Computed values

At the PBEsol level, RbCuTiP2 (P-4m2) shows a lattice constant a of 4.005 Å, a lattice constant c of 7.636 Å, a density of 3.509 g/cm³, a mean distance to the nearest neighbour of 2.544 Å and a mean distance from P to its 4 nearest neighbours of 2.369 Å.

According to r2SCAN+D3(BJ), the Cl_Te defect (site 1 of 6) in monoclinic W3MoS2Te6 (Pm) (8.33% Cl doping) has a lattice constant a of 6.209 Å, a lattice constant b of 3.387 Å, a lattice constant c of 13.72 Å, a mean distance from the doped site to its 3 nearest neighbours of 2.706 Å and a change in volume per atom of -1.057 %.

At the PBEsol level, orthorhombic WMo (Pmm2) shows a lattice constant a of 4.444 Å, a lattice constant b of 4.446 Å, a lattice constant c of 6.280 Å, a density of 14.98 g/cm³, a mean distance to the nearest neighbour of 2.719 Å and a shortest distance between two atoms of 2.718 Å.

According to PBEsol, rhombohedral ZnSiAsBi (R3m) has a lattice constant a of 4.163 Å and a lattice constant c of 20.48 Å.

At the PBE level, Pb substituting for Al in Ga3AlO6 (R3) (1 in 4) shows a lattice constant a of 5.086 Å, a lattice constant c of 13.71 Å, a mean distance from the doped site to its 6 nearest neighbours of 2.277 Å and a change in volume per atom of 4.988 %.

At the r²SCAN level, rhombohedral TaWMoN3 (R3) shows a lattice constant a of 5.008 Å and a lattice constant c of 8.573 Å.

According to PBEsol, cubic CdSe (Fm-3m) has a lattice constant a of 5.627 Å, a density of 7.133 g/cm³, a mean distance to the nearest neighbour of 2.814 Å and a shortest distance between two atoms of 2.814 Å. Experimentally, CdSe (hexagonal, P63mc) has a density of 5.67 g/cm³.

At the PBE level, the Zn_In defect in rhombohedral ScInN2 (R-3m) (on 1 of 8 sublattice sites) shows a lattice constant a of 3.256 Å, a lattice constant c of 31.65 Å, a mean distance from the doped site to its 6 nearest neighbours of 2.322 Å and a change in volume per atom of -1.104 %.

At the r²SCAN level, NbW4 (I4/mmm) shows a lattice constant a of 3.192 Å, a lattice constant c of 16.02 Å, a density of 16.85 g/cm³, a mean distance to the nearest neighbour of 2.751 Å and a shortest distance between two atoms of 2.740 Å.

According to r²SCAN, monoclinic TaW2Si6 (C2/m) has a lattice constant a of 8.542 Å, a lattice constant b of 3.221 Å and a lattice constant c of 9.707 Å.

According to PBE+D3(BJ), TaW3S6Te2 (P3m1) has a lattice constant a of 3.232 Å and a lattice constant c of 25.28 Å.

At the r²SCAN level, monoclinic Nb8As3P5 (Cm) shows a lattice constant a of 12.05 Å, a lattice constant b of 3.376 Å and a lattice constant c of 13.57 Å.

At the PBE level, orthorhombic YSc4N5 (Immm) shows a lattice constant a of 3.248 Å, a lattice constant b of 4.616 Å, a lattice constant c of 16.27 Å, a density of 4.612 g/cm³, a mean distance to the nearest neighbour of 2.260 Å and a shortest distance between two atoms of 2.242 Å.

According to r²SCAN, the Zr_Sc defect in B2 ScRu (Pm-3m) (12.5% Zr doping) has a lattice constant a of 3.201 Å, a mean distance from the doped site to its 8 nearest neighbours of 2.762 Å and a change in volume per atom of 0.705 %.

According to PBEsol, the Fe_Co defect (site 3 of 3) in tetragonal MnCo4Ni3 (P-4m2) (25% Fe doping) has a lattice constant a of 3.510 Å, a lattice constant c of 6.915 Å, a mean distance from the doped site to its 12 nearest neighbours of 2.457 Å and a change in volume per atom of 0.422 %.

According to PBE+D3(BJ), Bi substituting for Sn in SnO (Pmn21) (25% Bi) has a lattice constant a of 3.592 Å, a lattice constant b of 5.754 Å, a lattice constant c of 3.446 Å, a mean distance from the doped site to its 3 nearest neighbours of 2.284 Å and a change in volume per atom of -4.976 %.

According to r²SCAN, pyrite-type OsS2 (Pa-3) has a lattice constant a of 5.639 Å. When OsS2 (Pa-3) is measured, a = 5.619 Å (cubic).

At the PBEsol level, trigonal PbGeCSi (P3m1) (with -2.4% equibiaxial strain applied parallel to (0001)) shows a lattice constant a of 3.727 Å and a lattice constant c of 12.62 Å.

According to PBEsol, tetragonal PbGeSi14 (P-42m) has a lattice constant a of 5.533 Å and a lattice constant c of 11.07 Å.

At the PBEsol level, trigonal Ti3Ir3GeSi2 (P3) shows a lattice constant a of 6.329 Å and a lattice constant c of 3.758 Å.

At the r²SCAN level, C substituting for B (site 2 of 3) in ThTiB4 (Cmmm) (12.5% C) shows a lattice constant a of 7.415 Å, a lattice constant b of 9.613 Å, a lattice constant c of 3.747 Å, a mean distance from the doped site to its 3 nearest neighbours of 1.833 Å and a change in volume per atom of -2.626 %.

At the PBE level, the Mo_W defect in rhombohedral NaNbWO6 (R3) (on 1 of 4 sublattice sites) shows a lattice constant a of 5.500 Å, a lattice constant c of 13.65 Å, a mean distance from the doped site to its 6 nearest neighbours of 1.944 Å and a change in volume per atom of 0.139 %.

At the PBE level, Ba2ZrSnO6 (I4/m) shows a lattice constant a of 5.940 Å and a lattice constant c of 8.400 Å.

According to PBE, Ge substituting for Si in AlTaCSi (R3m) (1 in 7) has a lattice constant a of 3.056 Å, a lattice constant c of 19.87 Å, a mean distance from the doped site to its 12 nearest neighbours of 2.931 Å and a change in volume per atom of 0.556 %.

At the LDA level, the In_Zn defect in monoclinic Mg2ZnO3 (P2/m) (25% In doping) shows a lattice constant a of 5.214 Å, a lattice constant b of 3.009 Å, a lattice constant c of 7.378 Å, a mean distance from the doped site to its 6 nearest neighbours of 2.211 Å and a change in volume per atom of 5.375 %.

At the r²SCAN level, orthorhombic NaMgF3 (Pnma) shows a lattice constant a of 5.483 Å, a lattice constant b of 7.622 Å, a lattice constant c of 5.319 Å, a density of 3.116 g/cm³, a mean distance to the nearest neighbour of 2.039 Å and a shortest distance between two atoms of 1.979 Å. As measured, it has a = 5.485, b = 7.656, c = 5.349 Å (225 K, diffraction, on the paper's own axes) and a density of 3.03 g/cm³ (neighborite, measured specific gravity).

According to PBEsol, monoclinic Sn3Si4Ge7 (Cm) has a lattice constant a of 17.77 Å, a lattice constant b of 4.093 Å, a lattice constant c of 10.02 Å and a β of the conventional cell of 111.8 °.

According to PBEsol, a nanosheet of Ga2SeS has a lattice constant a of 3.681 Å, a lattice constant b of 6.365 Å and a height between the outermost atoms of 4.877 Å.

According to PBE+D3(BJ), the Zn_Ga defect (site 3 of 4) in monoclinic InGaSe2 (Pm) (on 1 of 8 sublattice sites) has a lattice constant a of 8.341 Å, a lattice constant b of 3.910 Å, a lattice constant c of 13.58 Å, a mean distance from the doped site to its 4 nearest neighbours of 2.502 Å and a change in volume per atom of -0.884 %.

According to PBE, the C_N defect (site 2 of 3) in rhombohedral Sc4InN5 (R-3m) (20% C doping) has a lattice constant a of 3.231 Å, a lattice constant c of 39.98 Å, a mean distance from the doped site to its 6 nearest neighbours of 2.345 Å and a change in volume per atom of 2.300 %.

At the PBEsol level, the N_C defect (next to 1 Si and 3 Ti) in hexagonal TiSiC2 (P6_3mc) (on 1 of 16 sublattice sites) shows a lattice constant a of 3.214 Å, a lattice constant c of 10.28 Å, a mean distance from the doped site to its 4 nearest neighbours of 1.924 Å and a change in volume per atom of -0.542 %.

At the PBEsol level, hexagonal La8Te (P-62m) shows a lattice constant a of 9.582 Å and a lattice constant c of 3.828 Å.